First-principles data

The (11-20) surface of InAlAsSb (P3m1) (4.3 Å film) was studied in PBEsol, where its E_vac − E_VBM equals 5.39 eV.

Within r2SCAN, the (001) surface plane of α-cristobalite SiO2 (film thickness 8.8 Å) (remark: doubtful: it includes the strain energy of another functional's geometry) is found to have an E_surf of 2.21 J m-2. In the lab, SiO2 (phase not stated) shows a mean surface energy of 0.287 J/m².

SnGeO4 (Pmn2_1) was studied in PBE, where its E_form equals -1.44 eV/atom.

A two-dimensional structure of Ge3Bi3SbAs2Se12 was studied in PBEsol (remark: doubtful: the gap is so narrow that the bands may be crossed or inverted), where its computed E_gap equals 0.04 eV.

MgZnSnO4 (Pmc2_1) was studied in MACE-MPA-0+D3(BJ) (machine-learned potential), where its E_form equals -2.08 eV/atom.

A substitutional gallium impurity at the silicon site (GaSi) in GeSiN2O (Cm) (1 of 6 replaced) was studied in PET-OMat-S (machine-learned potential), where its substitution energy E_sub equals 3.19 eV.

Within PBE, the (100) surface of Ga2AlNP2 (Imm2) (5.5 Å film) is found to have an E_surf of 0.93 J m-2.

The (100) surface plane of GaAlN2 (Pmn2_1) (film thickness 4.8 Å) was studied in HSE06@PBE, where its electron affinity equals 3.59 eV.

Within PBEsol, Cd3F2Br4 (I4/mmm) is found to have a volume of 29.5 Å3/atom.

A neutral silicon monovacancy (VSi) in trigonal BaSi2 (54-site supercell) was studied in r2SCAN, where its average outward movement of the atoms coordinating the defect site equals -0.167 angstrom and its maximum host-atom displacement Δr_max equals 0.282 angstrom.

Within HSE06@PBE, MgZn3O4 (P3m1) is found to have a computed E_gap of 3.01 eV. In experiments on Mg0.25Zn0.75O (alloy, wurtzite, P63mc), the band gap is 3.8 eV (film, 300 K, optical absorption).

Within LDA, a sheet of BiSbSe3 (R3m) (1 layer) (remark: doubtful) is found to have an electron affinity of 5.24 eV.

A neutral nitrogen monovacancy (VN) (next to 5 Hf and 1 Zr) in Hf4ZrN5 (I4/m) (30-site supercell) was studied in r2SCAN, where its average outward movement of the atoms coordinating the defect site equals 0.012 angstrom and its maximum host-atom displacement Δr_max equals 0.044 angstrom.

The (11-20) surface plane of delafossite AgInO2 (R-3m) (film thickness 4.9 Å) was studied in PBEsol, where its E_vac − E_VBM equals 5.15 eV.

LuInO3 (R-3) was studied in HSE06@PBE, where its computed lowest direct bandgap equals 4.762 eV.

Within PET-OMat-S (machine-learned potential), CdZnO2 (Pmn2_1) is found to have a volume of 14.5 Å3/atom.

Within PET-OMat-S (machine-learned potential), a substitutional mercury impurity at the gallium site (HgGa) (site 3 of 3) in InGa3P4 (R3m) (in-plane biaxial strain of +3%, (0001) orientation (pseudocubic {111}), 1-in-12 substitution) is found to have a substitution energy E_sub of 1.56 eV.

A substitutional sulfur impurity at the phosphorus site (SP) in CdPSe3 (R-3) (doped with 12.5% sulfur) was studied in r2SCAN+D3(BJ), where its net μ_spin per cell equals 0.998 Bohr magnetons and its largest atomic spin magnetic moment equals 0.169 Bohr magnetons.

Within PBEsol, a neutral Mg vacancy in MgCdSn2O6 (R3) (40-atom cell) is found to have an average outward movement of the atoms coordinating the defect site of 0.121 angstrom and a maximum host-atom displacement Δr_max of 0.152 angstrom.

Within PBE, a thin (110)-oriented layer of Li (thickness of about 10 Å, with substitution of the outermost Li by Ag) is found to have a mean density of states in a window of roughly ±0.2 eV centred on E_F of 0.327 states/eV per atom.

Within r2SCAN, Cd5ZnSe3Te3 (Cm) is found to have a volume of 30.9 Å3/atom.

Within PBE, neutral antisite tantalum on the aluminum sublattice (TaAl) (site 2 of 2) in D022 TaAl3 (36-site supercell) is found to have an average outward movement of the atoms coordinating the defect site of -0.003 angstrom and a maximum host-atom displacement Δr_max of 0.045 angstrom.

Neutral antisite sulfur on the tungsten sublattice (SW) in a sheet of WS2 (36-site supercell) was studied in HSE06, where its computed HOMO-LUMO energy gap ΔE_HL equals 0.869 eV.

The (010) surface of FeNiB2 (Pmc21) (11.7 Å film) was studied in r2SCAN (remark: doubtful), where its mean density of states in a window of roughly ±0.2 eV centred on E_F equals 0.574 states/eV per atom.